Simulation summary

Formula; Space group; Case; Functional; Remark; Result; experiment
RbAg2F6; Aea2, No. 41; -; r2SCAN meta-GGA; -; "largest atomic magnetic moment 0.39 μB; μ0M 0.00 T; lowest energy among non-FM spin configurations, referenced to FM -38 meV per magnetic atom"; -
HfFe5; R-3m, No. 166; -; r2SCAN meta-GGA; -; "largest atomic magnetic moment 3.14 μB; μ0M 1.71 T; unsigned degree of spin polarisation at EF 11 %; lowest energy among non-FM spin configurations, referenced to FM 116 meV per magnetic atom"; -
Ce5AsTe2F8; R3m; -; r²SCAN+U; -; "ρ_calc 6.43 g/cm³; formation energy ΔEcp relative to the most competing phases -64 meV/atom"; -
Cs4SnF6; C2, No. 5; -; HSE06 hybrid DFT; -; computed Eg^dir 5.31 eV; -
Hg2ReO4(OH); P-1, No. 2; -; r2SCAN meta-GGA; -; magnetic moment 0.00 μ_B/atom; -
MnReCl6; R3, No. 146; -; r²SCAN+U; -; computed band-gap energy 1.63 eV; -
α-Li3BN2; -; -; r2SCAN meta-GGA; -; "shear modulus μ 51.6 GPa; Young's modulus E 126 GPa"; -
CaO·H2O; Pnma, No. 62; -; DFT (PBE); -; average volume per atom 9.4 A^3/atom; CaH2O2 (P-3m1): volume 10.96 Å³/atom (diffraction)
BaCuSn; P6_3/mmc, No. 194; -; DFT (PBE); -; ΔHf -0.38 eV per atom; -
AgBSe2; I-42d, No. 122; -; DFT (PBE); -; "ρ_calc 5.89 g/cm³; formation energy ΔEcp relative to the most competing phases 55 meV/atom; crystal binding energy relative to isolated atoms 3.57 eV per atom"; -
Mg4Mn2GeO8; I4/mmm, No. 139; start: HSE06; G0W0@HSE06; -; "G₀W₀(HSE06) fundamental gap 4.30 eV; spin-conserving Eg^dir (G0W0/HSE06) 4.53 eV; spin splitting of the conduction band edge (HSE06+G0W0) 0.00 eV; splitting between majority- and minority-spin valence band edges in HSE06-based G0W0 0.00 eV"; -
Cs2Zn3S4; C222, No. 21; anion: S; r²SCAN+rVV10; -; ΔE_rxn for hydrolytic decomposition yielding H2S 0.31 eV per H₂O; -
HgPdSe2; C2/m; -; vdW-DF-cx; -; ΔHf -0.22 eV per atom; -
LiGaSi2O6; Cc, No. 9; -; r2SCAN meta-GGA; -; ΔHf -2.66 eV per atom; -
MgNi2Be; P4/mmm, No. 123; -; r2SCAN meta-GGA; -; average volume per atom 11.1 A^3/atom; -
KSbS2; Cc, No. 9; -; r²SCAN+rVV10; with a line 95% as strong at 141 cm⁻¹; frequency of the most intense infrared-active mode 284 cm-1; -
Sr3Mg4Hg2Ge6; I4/mmm, No. 139; -; r2SCAN meta-GGA; -; "ρ_calc 5.58 g/cm³; formation energy ΔEcp relative to the most competing phases 50 meV/atom; crystal binding energy relative to isolated atoms 2.87 eV per atom; DOS at the Fermi level 0.23 per eV per atom"; -
VSiO3; R3c; -; r²SCAN+U; -; computed Eg^dir 2.10 eV; -
Ba2CrO3; Immm, No. 71; -; r²SCAN+U; -; "largest atomic magnetic moment 2.87 μB; μ0M 0.00 T; lowest energy among non-FM spin configurations, referenced to FM -129 meV per magnetic atom"; -
Na3AuS2; R-3c; -; DFT (PBE); -; "ρ_calc 3.80 g/cm³; formation energy ΔEcp relative to the most competing phases -29 meV/atom; crystal binding energy relative to isolated atoms 2.99 eV per atom"; -
PrRh2B2C; I4/mmm, No. 139; -; r²SCAN+rVV10; 4f moments left out; magnetic moment 0.00 μ_B/atom; -
NaSr2Zn2N3; I4/mmm; -; r2SCAN meta-GGA; -; "ρ_calc 4.24 g/cm³; formation energy ΔEcp relative to the most competing phases 40 meV/atom; crystal binding energy relative to isolated atoms 3.20 eV per atom"; -
orthorhombic CrVO4; -; -; a study of an altermagnet's splitting in HSE06 (with r²SCAN+U's k-mesh correction); -; average altermagnetic spin splitting (HSE06) 0.025 eV; -
Ba3NiRuSbO9; P-3m1, No. 164; -; r²SCAN+U; -; "largest atomic magnetic moment 1.73 μB; μ0M 0.00 T; lowest energy among non-FM spin configurations, referenced to FM -15 meV per magnetic atom"; -